Calculated properties

When BeGeN₂ (space group No. 33) is calculated with HSE06, the computed lowest direct bandgap is 5.00 eV and the computed electronic band gap E_g with SOC included is 4.99 eV. Experimentally, BeGeN2 (Pmc21) has a band gap of 4.9 eV (powder, diffuse reflectance).

We ran r2SCAN+U on α-MnMoO₄ and found that its magnetic moment per atom is 0.00 Bohr magnetons per atom.

We ran HSE06 on thortveitite-type In₂Si₂O₇ and found that its computed lowest direct bandgap is 4.82 eV, its crystal density is 5.01 g cm⁻³ and its decomposition energy (negative if stable) is -12 meV/atom. Measurements on it find a density of 5112 kg/m³.

When Mg₃AlN (space group No. 221) is calculated with r²SCAN, the modulus of elasticity in shear is 57 GPa and the modulus of elasticity is 137 GPa.

When Bi₂Ge₃Se₆ (space group No. 160) is calculated with vdW-DF-cx, the magnetic moment per atom is 0.00 Bohr magnetons per atom.

We ran r²SCAN on TaMn₂Al₅ (space group No. 139) and found that its bulk elastic modulus is 111 GPa.

We ran the RPA on formation and cohesion (on r2SCAN's orbitals) on Heusler Co₂HfAl (remark: from ferromagnetic hcp Co) and found that its RPA formation energy is -0.448 eV/atom.

When Cu₃Ge (space group No. 194) is calculated with r²SCAN, the modulus of elasticity in shear is 49 GPa and the modulus of elasticity is 133 GPa.

When YTiB₄ (space group No. 55) is calculated with r²SCAN, the ΔE_f is -0.76 eV/atom.

When Li₂Cu₂ZrSe₄ (space group No. 121) is calculated with HSE06, the computed lowest direct bandgap is 3.17 eV and the computed electronic band gap E_g with SOC included is 2.94 eV.

When a (2 1 0) slab of Co₃CuN (space group No. 221) is calculated with r²SCAN, the specific surface energy is 1.98 J/m2.

We ran r2SCAN+rVV10 on La₂SnSe₅ (space group No. 55) and found that its crystal density is 6.44 g cm⁻³, its decomposition energy (negative if stable) is -14 meV/atom, its atomisation energy per atom is 4.85 eV/atom and its total DOS at the Fermi energy is 0.05 per eV per atom. As measured, La2SnSe5 (tetragonal) has a density of 6.23 g/cm³.

When Rb₂LiAlF₆ (space group No. 225) is calculated with r²SCAN, the computed lowest direct bandgap is 8.65 eV.

When CaThI₆ (space group No. 163) is calculated with r2SCAN+rVV10, the crystal density is 4.80 g cm⁻³, the decomposition energy (negative if stable) is 6 meV/atom and the atomisation energy per atom is 3.69 eV/atom.

When ZnRhF₆ (space group No. 148) is calculated with r²SCAN, the computed energy band gap is 0.35 eV.

When Fe₄Co (space group No. 65) is calculated with r²SCAN, the largest local moment is 2.87 Bohr magnetons, the magnetization is 2.50 T, the absolute spin polarisation at the Fermi level is 41 % and the energy change from FM to the most stable non-FM ordering is 76 meV per magnetic atom.

When TiNi₂ (space group No. 139) is calculated with r2SCAN+DMFT at 600 K with a fixed double counting, the smaller of the magnetic-ion shares of the valence and conduction band edge states in DMFT, taken as 0 when no gap exists or a wide band sets it is 0.00 %.

We ran r²SCAN on RhGe (space group Pnma) and found that its ΔE_f is -0.56 eV/atom. Experimentally, it has a formation enthalpy of -110 kJ/mol, or -0.59 eV per atom (by direct synthesis calorimetry).

We ran r2SCAN+U on FeAs₂O₆ (space group No. 162) and found that its crystal density is 5.47 g cm⁻³ and its decomposition energy (negative if stable) is -22 meV/atom.

We ran r²SCAN on CaSc₂O₄ (space group No. 62) and found that its volume per atom is 11.7 A^3/atom. When it is measured, the volume is 11.80 Å³/atom (diffraction).

When ScMo₂O₆ (space group No. 14) is calculated with r²SCAN, the crystal density is 5.42 g cm⁻³, the decomposition energy (negative if stable) is 34 meV/atom, the atomisation energy per atom is 6.17 eV/atom and the total DOS at the Fermi energy is 0.29 per eV per atom.

We ran r²SCAN on Ba₄Ir₂O₉ (space group No. 164) and found that its ΔE_f is -2.08 eV/atom.

We ran PBEsol+DMFT at 600 K with a fixed double counting, paramagnetic on TmNiAl₂ (space group No. 63) (remark: 4f levels left out; 4f moments left out) and found that its computed paramagnetic-phase band gap from dynamical mean-field theory is 0.0 eV, its m*/m_DFT from DMFT is 1.04, its DMFT Sommerfeld coefficient per mole of formula units is 4.1 mJ/(mol K²), its largest equal-time local moment along one axis in DMFT is 0.98 Bohr magnetons and its largest long-lived local moment of the paramagnet along a single axis from dynamical mean-field theory is 0.01 Bohr magnetons.

We ran r²SCAN on a (1 0 0) slab of Hf₃Zr₂Ni₂ (space group No. 12) (no spin) and found that its specific surface energy is 2.04 J/m2.